DFT results

Formula, Space group, System, Functional, Remark, Volume [Å³ per atom], observed
cubic PdSe2, Pa-3, -, GAM, -, 22.5, PdSe2 (Pbca): volume 21.20 Å³/atom (diffraction)
hexagonal K2Cd, P6/mmm, -, MACE-MPA-0 (machine-learned potential), -, 47.0, -
Ba2Pd3O5, Cmmm, at 5 GPa, r2SCAN, -, 15.2, -
hexagonal YZnSn, P63/mmc, (0001) plane strained biaxially by +1%, MACE-MPA-0 (machine-learned potential), -, 23.2, -
tetragonal Fe2PtPdNi2, P4/mmm, -, r2SCAN, -, 12.7, -
monoclinic V3Te2Se2, C2/m, ferromagnetic order, r2SCAN, doubtful: it relaxed to a cell whose proportions differ from the given one's by over 8%, 22.4, -
Ta5Zr2, I4/mmm, -, r2SCAN, -, 19.5, -
tetragonal Cr4Al, I4/m, -, OFR2, -, 11.6, -
NbP, I41md, -, r2SCAN+rVV10, -, 15.9, -
rhombohedral InAl3P2As2, R3m, -, PBEsol, -, 22.9, -
orthorhombic TiSb4, Ibam, -, LDA, -, 24.2, -
MgCd4SSe4, R3m, -, PBEsol, -, 27.1, -
rhombohedral Ti5Si, R32, at p = 2.5 GPa, r2SCAN, -, 15.9, -
GeTa2Se4, C2/m, -, PET-OMat-S (machine-learned potential), -, 21.8, -
tetragonal Cs4RbAuO2S, P4/mmm, -, PBEsol, -, 34.7, -
monoclinic NaInAs, C2/m, (001) plane strained biaxially by -0.5%, PBEsol, -, 24.5, -
monoclinic C28H10F8S4, P21/c, -, rVV10, -, 11.3, "volume 11.56 Å³/atom (153 K, diffraction)"
orthorhombic Fe5Al3, Immm, -, PBEsol, -, 11.1, -
trigonal Sr3PbSn2O9, P-3m1, -, MS-PBEl, -, 14.4, -
hexagonal Eu, P63/mmc, -, PBEsol+U, -, 43.9, "Eu (Im-3m): volume 47.13 Å³/atom (5 K, diffraction)"
tetragonal Ba2CaSe2F2, P-4m2, -, r2SCAN, -, 26.9, -
monoclinic ZnVO3, C2/c, magnetic moments reversed on every other (001) plane, r2SCAN, -, 10.8, -
rhombohedral CsTcI6, R-3m, -, LDA, -, 39.7, -
tetragonal PbHg4Te5, I-4m2, -, PBEsol, -, 36.8, -